DFT results

Q: What does HSE06 give for Na3ReO4 (Imm2)?
A: The theoretical bandgap energy is 3.21 eV.

Q: What does GLLB-SC give for C8H18N2O4 (C2/m, #12) (at 4.5 GPa)?
A: The theoretical minimum vertical band gap is 7.425 eV.

Task: estimate the MS1 result for Al4InAsPSb3 (P1, #1).
Answer: theoretical bandgap energy 1.14 eV

In the lab, Ti (P63/mmc) shows a volume of 17.66 Å³/atom (diffraction).
Task: estimate the PET-OMat-S (machine-learned potential) result for α-Ti (P63/mmc).
Answer: mean atomic volume 17.3 A^3/atom

Task: estimate the LDA result for intermetallic UNiSn5 (P4/mmm, #123).
Answer: net magnetization 0.30 μB per atom

Q: What does MS0 give for CaFe2Si2 (I4/mmm) (at 2 GPa)?
A: The net magnetization is 0.65 μB per atom.

Q: What does PBEsol give for TiCdSi2O7 (C2, #5)?
A: The median of the optical transition energies is 8.145 eV.

Task: estimate the PBEsol result for barium zinc oxide (BaZnO2) (P4/nmm, #129).
Answer: formation energy -2.11 eV atom⁻¹